[HSE06] orthorhombic Zn3Se2Te (Imm2), +3% biaxial strain in (001), no Poisson relaxation: computed electronic band gap = 1.87 eV
[DD-r2SCANH] HgBe3S3Se (R3m), -1% uniaxial strain along [11-20]: computed electronic band gap = 2.55 eV
[r2SCANh] 2H-AuAlO2: computed electronic band gap = 1.66 eV
[HSE06] Hf3ZrC4 (P-6m2): computed electronic band gap = 0.00 eV
[HSE06] tetragonal ordered Mg0.5Zn0.5Se (I-42d): computed electronic band gap = 3.03 eV
[HSE06] beta-mercuric sulfide (F-43m): computed electronic band gap = 0.21 eV; vs expt.: HgS (F-43m): optical gap = 0.54 eV (film, absorption edge from transmission and reflection)
[LDA] trigonal NbWSiC3 (P3m1), (10-10)-plane biaxial strain: -1.6%: computed electronic band gap = 0.00 eV
[HSE06] wolframite InTaO4 (P2/c): computed electronic band gap = 5.26 eV
[HSE06] tetragonal NbIrCo2 (P4/mmm): computed electronic band gap = 0.00 eV
[evGW0@r2SCAN] trigonal SnGeHfO6 (P312): computed electronic band gap = 4.03 eV
[rev-vdW-DF2] Ca2SiTe4 (I-42m): computed electronic band gap = 1.30 eV
[PBEsol] orthorhombic Cu2SiS3 (Imm2): computed electronic band gap = 0.15 eV; vs expt.: Cu2SiS3 (Cc): band gap = 2.56 eV (powder)